Crystal & Space group & Case & Theory & Remark & Result & observed \\
\hline
tetragonal Al7AgCa2 & P4mm, no. 99 & - & r2SCAN+SOC & - & mean atomic volume 20.6 A^3/atom & - \\
Pt2Pd2Cd & Immm & - & GGA-PBEsol & - & computed band gap 0.00 eV & - \\
SnNb2O6 & C2/c & -3% biaxial strain in the (001) plane & GGA-PBEsol & - & minimum optical phonon frequency ω_min at the Γ point (imaginary modes negative) 62.56 1/cm; average electronic part of the relative permittivity 7.183; isotropically averaged refractive index n(λ → ∞) 2.680 & - \\
wurtzite CdS & P6_3mc, no. 186 & - & HSE & - & mean atomic volume 25.5 A^3/atom & volume 25.12 Å³/atom (diffraction) \\
tetragonal Ru3V2 & I4/mmm, no. 139 & - & PET-OMat-S (machine-learned potential) & - & mean atomic volume 13.9 A^3/atom & - \\
MgZnC4N4S4 & I-4 & - & TM & doubtful: it relaxed to a cell whose proportions differ from the given one's by over 8% & enthalpy of formation -0.14 eV per atom & - \\
cubic FeVSb & F-43m, no. 216 & (001) biaxial strain, ε = -2.4% & GGA-PBEsol & - & computed Eg^dir 0.940 eV & - \\
orthorhombic Pd2Ba2SiGe5 & Amm2, no. 38 & shear strain of +3.6% between the [010] and [100] directions & GGA-PBEsol & without LO-TO splitting & highest Γ-point phonon frequency 285 1/cm & - \\
cubic Al4NbZr & F-43m, no. 216 & (001) biaxial strain, ε = +1% & GGA-PBEsol & without LO-TO splitting & highest Γ-point phonon frequency 512 1/cm & - \\
rhombohedral Zn4MgS4Se & R3m, no. 160 & - & r²SCAN & without LO-TO splitting & highest Γ-point phonon frequency 394 1/cm & - \\
γ-Ni2SiO4 & - & - & SevenNet-0 (machine-learned potential) & without LO-TO splitting & highest Γ-point phonon frequency 781 1/cm & highest zone-centre phonon 849 cm⁻¹ (spinel, Raman) \\
CaNiCu4 & P-6m2 & - & optPBE-vdW & - & enthalpy of formation -0.17 eV per atom & - \\
NaCa2SbO & P4/mmm & - & MACE-MPA-0+D3(BJ) (machine-learned potential) & - & K0 61 GPa & - \\
tetragonal RuSrO3 & I4/mcm, no. 140 & - & GGA-PBEsol & - & minimum optical phonon frequency ω_min at the Γ point (imaginary modes negative) -69.60 1/cm & - \\
Sr2CdP2 & Cmc21 & - & MS0 & - & electron effective mass 0.20 mₑ & - \\
rhombohedral Al2In2PAs3 & R3m, no. 160 & - & r²SCAN & - & enthalpy of formation -0.49 eV per atom & - \\